Formula	Symmetry	System	Functional	Remark	Result	measured
MgGd2SiO6	#14	temperature: 300	DFT (r2SCAN)	without scattering by spins	r2SCAN Boltzmann-transport lattice thermal conductivity κ_l along the best-conducting direction at 300 K 8.77 W m-1 K-1; isotopically pure average lattice thermal conductivity at 300 K (r2SCAN, BTE) 8.01 W m-1 K-1; κ_lat along the a axis at 300 K from the phonon Boltzmann equation in r2SCAN 8.77 W m-1 K-1; lattice thermal conductivity along the b axis at 300 K (BTE, r2SCAN) 6.71 W m-1 K-1; κ_ph ∥ c (300 K, BTE, r2SCAN) 8.34 W m-1 K-1	-
corundum-type Ta2Mg4O9	-	-	DFT (r2SCAN)	-	r2SCAN Boltzmann-transport lattice thermal conductivity κ_l along the best-conducting direction at 300 K 8.50 W m-1 K-1; r2SCAN-calculated κ_ph/CLTE at T = 300 K 0.97 MW/m	-
orthorhombic beryllium silicon nitride	#33	-	DFT (r2SCAN)	-	r2SCAN Boltzmann-transport lattice thermal conductivity κ_l along the best-conducting direction at 300 K 146.64 W m-1 K-1	-
AgCuB2Se4	I-4	temperature: 300	DFT (r2SCAN)	-	r2SCAN Boltzmann-transport lattice thermal conductivity κ_l along the best-conducting direction at 300 K 1.83 W m-1 K-1; isotopically pure average lattice thermal conductivity at 300 K (r2SCAN, BTE) 1.88 W m-1 K-1; proportion of heat-carrying phonon scattering due to four-phonon interactions in an r2SCAN BTE calculation at 300 K 12.8 %; cutoff MFP giving half of the total lattice thermal conductivity at 300 K by the BTE with the r2SCAN meta-GGA 19.8 nm; κ_lat along the a axis at 300 K from the phonon Boltzmann equation in r2SCAN 1.83 W m-1 K-1; lattice thermal conductivity along the b axis at 300 K (BTE, r2SCAN) 1.83 W m-1 K-1	-
YSbO4	P2/c	temperature: 300	DFT (r2SCAN)	-	r2SCAN Boltzmann-transport lattice thermal conductivity κ_l along the best-conducting direction at 300 K 8.61 W m-1 K-1; isotopically pure average lattice thermal conductivity at 300 K (r2SCAN, BTE) 7.41 W m-1 K-1; proportion of heat-carrying phonon scattering due to four-phonon interactions in an r2SCAN BTE calculation at 300 K 8.0 %; cutoff MFP giving half of the total lattice thermal conductivity at 300 K by the BTE with the r2SCAN meta-GGA 21.3 nm; κ_lat along the a axis at 300 K from the phonon Boltzmann equation in r2SCAN 8.58 W m-1 K-1; lattice thermal conductivity along the b axis at 300 K (BTE, r2SCAN) 5.63 W m-1 K-1	-
RaGeAs2	#14	-	r2SCAN+rVV10	-	r2SCAN Boltzmann-transport lattice thermal conductivity κ_l along the best-conducting direction at 300 K 1.75 W m-1 K-1	-
Be3TeS2	#36	temperature: 300	r2SCAN+rVV10	-	r2SCAN Boltzmann-transport lattice thermal conductivity κ_l along the best-conducting direction at 300 K 35.72 W m-1 K-1; isotopically pure average lattice thermal conductivity at 300 K (r2SCAN, BTE) 34.61 W m-1 K-1; proportion of heat-carrying phonon scattering due to four-phonon interactions in an r2SCAN BTE calculation at 300 K 2.9 %; cutoff MFP giving half of the total lattice thermal conductivity at 300 K by the BTE with the r2SCAN meta-GGA 335.2 nm; κ_lat along the a axis at 300 K from the phonon Boltzmann equation in r2SCAN 28.22 W m-1 K-1; lattice thermal conductivity along the b axis at 300 K (BTE, r2SCAN) 30.57 W m-1 K-1	-
Pt3SnO8	P2/m	temperature: 300	DFT (r2SCAN)	-	r2SCAN Boltzmann-transport lattice thermal conductivity κ_l along the best-conducting direction at 300 K 54.94 W m-1 K-1; isotopically pure average lattice thermal conductivity at 300 K (r2SCAN, BTE) 43.74 W m-1 K-1; proportion of heat-carrying phonon scattering due to four-phonon interactions in an r2SCAN BTE calculation at 300 K 5.0 %; cutoff MFP giving half of the total lattice thermal conductivity at 300 K by the BTE with the r2SCAN meta-GGA 97.3 nm; κ_lat along the a axis at 300 K from the phonon Boltzmann equation in r2SCAN 36.98 W m-1 K-1; lattice thermal conductivity along the b axis at 300 K (BTE, r2SCAN) 54.94 W m-1 K-1	-
SnGeO4	#65	temperature: 300	DFT (r2SCAN)	-	r2SCAN Boltzmann-transport lattice thermal conductivity κ_l along the best-conducting direction at 300 K 37.63 W m-1 K-1; isotopically pure average lattice thermal conductivity at 300 K (r2SCAN, BTE) 33.86 W m-1 K-1; proportion of heat-carrying phonon scattering due to four-phonon interactions in an r2SCAN BTE calculation at 300 K 3.4 %; cutoff MFP giving half of the total lattice thermal conductivity at 300 K by the BTE with the r2SCAN meta-GGA 62.5 nm; κ_lat along the a axis at 300 K from the phonon Boltzmann equation in r2SCAN 34.67 W m-1 K-1; lattice thermal conductivity along the b axis at 300 K (BTE, r2SCAN) 25.41 W m-1 K-1	-
HfPt2O6	#58	temperature: 300	DFT (r2SCAN)	-	r2SCAN Boltzmann-transport lattice thermal conductivity κ_l along the best-conducting direction at 300 K 48.41 W m-1 K-1; isotopically pure average lattice thermal conductivity at 300 K (r2SCAN, BTE) 30.23 W m-1 K-1; proportion of heat-carrying phonon scattering due to four-phonon interactions in an r2SCAN BTE calculation at 300 K 3.2 %; cutoff MFP giving half of the total lattice thermal conductivity at 300 K by the BTE with the r2SCAN meta-GGA 108.5 nm; κ_lat along the a axis at 300 K from the phonon Boltzmann equation in r2SCAN 18.67 W m-1 K-1; lattice thermal conductivity along the b axis at 300 K (BTE, r2SCAN) 22.96 W m-1 K-1	-
ZnCa2As2	#36	-	DFT (r2SCAN)	-	r2SCAN Boltzmann-transport lattice thermal conductivity κ_l along the best-conducting direction at 300 K 3.43 W m-1 K-1	-
α-MoO3	Pnma	temperature: 300	r2SCAN+rVV10	-	r2SCAN Boltzmann-transport lattice thermal conductivity κ_l along the best-conducting direction at 300 K 11.95 W m-1 K-1; isotopically pure average lattice thermal conductivity at 300 K (r2SCAN, BTE) 8.01 W m-1 K-1; proportion of heat-carrying phonon scattering due to four-phonon interactions in an r2SCAN BTE calculation at 300 K 10.5 %; cutoff MFP giving half of the total lattice thermal conductivity at 300 K by the BTE with the r2SCAN meta-GGA 14.1 nm; κ_lat along the a axis at 300 K from the phonon Boltzmann equation in r2SCAN 9.49 W m-1 K-1; lattice thermal conductivity along the b axis at 300 K (BTE, r2SCAN) 2.30 W m-1 K-1	-
ScBr2Cl	#12	temperature: 300	r2SCAN+rVV10	-	r2SCAN Boltzmann-transport lattice thermal conductivity κ_l along the best-conducting direction at 300 K 5.57 W m-1 K-1; isotopically pure average lattice thermal conductivity at 300 K (r2SCAN, BTE) 3.12 W m-1 K-1; proportion of heat-carrying phonon scattering due to four-phonon interactions in an r2SCAN BTE calculation at 300 K 14.6 %; cutoff MFP giving half of the total lattice thermal conductivity at 300 K by the BTE with the r2SCAN meta-GGA 11.0 nm; κ_lat along the a axis at 300 K from the phonon Boltzmann equation in r2SCAN 1.05 W m-1 K-1; lattice thermal conductivity along the b axis at 300 K (BTE, r2SCAN) 5.57 W m-1 K-1	-
SnGeTe2	#11	-	r2SCAN+rVV10	-	r2SCAN Boltzmann-transport lattice thermal conductivity κ_l along the best-conducting direction at 300 K 2.95 W m-1 K-1	-
Sn2In6Cd2AsP9	#1	-	r2SCAN+rVV10	-	r2SCAN Boltzmann-transport lattice thermal conductivity κ_l along the best-conducting direction at 300 K 20.95 W m-1 K-1	-
cadmium(II) telluride (CdTe)	-	temperature: 300	r2SCAN+rVV10	-	r2SCAN Boltzmann-transport lattice thermal conductivity κ_l along the best-conducting direction at 300 K 5.60 W m-1 K-1; isotopically pure average lattice thermal conductivity at 300 K (r2SCAN, BTE) 5.74 W m-1 K-1; proportion of heat-carrying phonon scattering due to four-phonon interactions in an r2SCAN BTE calculation at 300 K 35.0 %; cutoff MFP giving half of the total lattice thermal conductivity at 300 K by the BTE with the r2SCAN meta-GGA 165.0 nm; κ_lat along the a axis at 300 K from the phonon Boltzmann equation in r2SCAN 5.60 W m-1 K-1; lattice thermal conductivity along the b axis at 300 K (BTE, r2SCAN) 5.60 W m-1 K-1	thermal conductivity 7.5 W/(m K) (300 K)